Calculated properties

Task: estimate the PBEsol result for the (010) surface of CsZnInP2 (space group C2/m) (6.2 Å film) (remark: doubtful: the gap is so narrow that the bands may be crossed or inverted).
Answer: calculated min. direct gap 0.093 eV

Task: estimate the PBEsol result for the (110) surface of ScCuSnSe2Te (space group Cmcm) (11.3 Å film).
Answer: calculated min. direct gap 0.736 eV

Task: estimate the HSE06 result for SnS (space group I4/m).
Answer: calculated min. direct gap 2.165 eV
Measurements on SnS (alpha-SnS, orthorhombic Pnma) find a smallest direct gap of 1.39 eV (single crystal, 27 K, spectroscopic ellipsometry).

Task: estimate the r2SCAN+D3(BJ) result for a 2D form of MgSnSi₂O₆ (space group R3) (3 layers).
Answer: calculated min. direct gap 2.070 eV

Task: estimate the HSE12s result for the (100) surface of RbNa2SbO4 (space group I-42m) (8.9 Å film).
Answer: calculated min. direct gap 4.455 eV

Task: estimate the PBEsol result for the (010) SrAu₂SiSe₄ surface (space group I222) (15.4 Å film).
Answer: calculated min. direct gap 0.907 eV

Q: What does WC give for the (100) surface of AgGa2AsSe2 (space group I-4m2) (4.0 Å film) (remark: doubtful: the gap is so narrow that the bands may be crossed or inverted)?
A: The calculated min. direct gap is 0.067 eV.

Task: estimate the PBEsol result for the (110) TlTaF₆ surface (space group Fm3̄m) (10.0 Å film).
Answer: calculated min. direct gap 4.364 eV

Task: estimate the r2SCAN+rVV10 result for plumboselite (Pb₃SeO₅).
Answer: calculated min. direct gap 3.000 eV

Task: estimate the HISS result for a 2D form of orthorhombic SiP₂ (space group Pnma) (1 layer).
Answer: calculated min. direct gap 2.584 eV and hole effective mass (harmonic mean over directions) 1.214 m0
Experimentally, bulk SiP2 (orthorhombic layered, Pnma) has a smallest direct gap of 2.26 eV (polarisation-resolved reflectance contrast).

Q: What does HSE06 give for the (110) antifluorite Ca₂Sn surface (10.6 Å film)?
A: The calculated min. direct gap is 1.037 eV.
Experiment gives bulk Ca2Sn (Pnma) a band gap of 0.9 eV (298 K, from conductivity slope or optical absorption edge, not stated which).

Q: What does HSE06 give for the (110) SrSiAs₂ surface (space group I4̄2d) (7.5 Å film)?
A: The calculated min. direct gap is 2.002 eV.